Computed values

Formula; Symmetry; System; Theory; Remark; Result; expt.
ZrAgZn2; P4/mmm, #123; -; HSE03; -; near-Fermi-level density of states (DOS, window half-width ≈ 0.4 eV) 0.474 states/eV per atom; -
Si7C; I-42m, #121; neutral vacancy on the silicon sublattice (V_Si) (site 2 of 3), 32-atom cell, Si-rich; SOGGA; -; energy of formation 3.24 eV; -
Sc3MnAl3Si2; P31m, #157; silicon-site germanium (Ge_Si), 1 in 6; GGA-PBEsol; not the ground state; "near-Fermi-level density of states (DOS, window half-width ≈ 0.4 eV) 0.528 states/eV per atom; spin polarisation of the electronic states near the Fermi level -45.83 %; total spin magnetic moment of the cell 4.001 μ_B; maximum local spin moment 1.606 μ_B"; -
IrAsTe; P2_1/c, #14; (001) face, 6.2 Å film; DFT-LDA; doubtful: it includes the strain energy of another functional's geometry; surface formation energy 1.04 J m⁻²; -
TaCrAlC; P-6m2, #187; -; GGA-PBEsol; -; volume per atom 12.6 Å³ per atom; -
HfTiAsP; P-3m1, #164; -; HSE06 hybrid DFT; -; theoretical energy gap 0.00 eV; -
Na2H2Ni3P2O10; P-1; -; r2SCAN+rVV10; -; maximum local spin moment 1.689 μ_B; -
Na2TcI6; R-3, #148; iodine-site tellurium (Te_I), 1 in 24; r2SCAN-L; -; near-Fermi-level density of states (DOS, window half-width ≈ 0.4 eV) 0.762 states/eV per atom; -
YPdAuIn; F-43m; -; vdW-DF3-opt2; -; "near-Fermi-level density of states (DOS, window half-width ≈ 0.2 eV) 0.524 states/eV per atom; Fermi-surface average of vF 6.838 10⁵ m/s"; -
La2AgCu3As4; P-4m2, #115; neutral vacancy on the copper sublattice (V_Cu) (4-fold site), 30-atom cell, from the pure elements; HSE06 hybrid DFT; doubtful: it includes the strain energy of another functional's geometry; energy of formation 0.07 eV; -
TiNb2Mo3; P4/mmm; Hf substituting for Nb, 1 in 8; r2SCAN meta-GGA; -; near-Fermi-level density of states (DOS, window half-width ≈ 0.4 eV) 1.087 states/eV per atom; -
GaAlAs2; P3m1, #156; neutral vacancy on the arsenic sublattice (V_As) (site 5 of 6), 48-atom cell, from the pure elements; PET-OMat-S (machine-learned potential); -; energy of formation 3.68 eV; -
Zr2Fe8Si3Ge; Amm2, #38; -; GGA-PBEsol; -; magnetic moment per atom 0.46 Bohr magnetons per atom; -
Zr4Ru7Si6; Im-3m; -; HSE06 hybrid DFT; -; near-Fermi-level density of states (DOS, window half-width ≈ 0.4 eV) 0.318 states/eV per atom; -
Mg4RhNi; I422, #97; -; r2SCAN meta-GGA; -; formation energy -0.26 eV/atom; -
Sc3Ru3ZnGa8; Pm-3m; far pair; GGA-PBEsol; -; near-Fermi-level density of states (DOS, window half-width ≈ 0.4 eV) 0.402 states/eV per atom; -
InSeF; C2/m; -; PET-MAD-S 1.6+D3(BJ) (machine-learned potential); -; formation energy -1.60 eV/atom; -
Mg2Rh2Al; P4/mbm; -; HSE06 hybrid DFT; -; theoretical energy gap 0.00 eV; -
Rb2MgClBr3; Immm, #71; -; GGA-PBEsol; doubtful; directional harmonic mean hole mass ⟨1/mh*⟩⁻¹ 1.936 m_e; -
Pb2HgO2Cl2; C2/m, #12; (010) face, 5.8 Å film; r2SCAN meta-GGA; -; E_vac − E_CBM 3.14 eV; -
Sr2MgBi2; Cmc2_1, #36; -; HSE06 hybrid DFT; -; theoretical energy gap 0.98 eV; -
A15 trimolybdenum silicide; Pm-3n, #223; -; HSE06 hybrid DFT; -; formation energy -0.34 eV/atom; formation enthalpy -122 kJ/mol (molten-electrolyte EMF)
SrCuBi; P63/mmc; -; r2SCAN meta-GGA; -; volume per atom 27.7 Å³ per atom; -
CoPt3Ni3; Imm2, #44; -; GGA-PBEsol; -; "vL (polycrystal) 5.000 km/s; S-wave velocity of the polycrystalline material 2.571 km/s; Debye temperature from elastic constants 368.4 K"; -
Sc2In3AlN6; Pmm2, #25; nitrogen-site phosphorus (P_N) (site 4 of 6), 1 in 12; SevenNet-0 (machine-learned potential); -; energy of substitution 2.56 eV; -
SrCuPtGe2; I-4m2, #119; -; HSE06 hybrid DFT; -; near-Fermi-level density of states (DOS, window half-width ≈ 0.4 eV) 0.373 states/eV per atom; -
CoAuCu4Sn6; P-3m1, #164; (10-10) face, 3.5 Å film; HSE06 hybrid DFT; doubtful; maximum local spin moment 1.964 μ_B; -
BaGaAl; P4/nmm; (100) surface, 11.1 Å film; optB88-vdW; -; work function φ 2.95 eV; -
elemental selenium; Pm-3m, #221; (111) face, 6.4 Å film; WC; -; work function φ 5.00 eV; Se (gray, P3121): work function 5.9 eV (listed as electronic, not thermal, work function)
Fe2Ni; Pnma, #62; -; PET-OMat-S (machine-learned potential); -; formation energy 0.01 eV/atom; -
Cu2CdSiS2Te2; C2, #5; tellurium-site antimony (Sb_Te), 1 in 8; PET-OMAD-S+D3(BJ) (machine-learned potential); -; energy of substitution 0.81 eV; -
Ti2MoAl; P4/mmm; -; HSE06 hybrid DFT; doubtful: it includes the strain energy of another functional's geometry; formation energy -0.37 eV/atom; -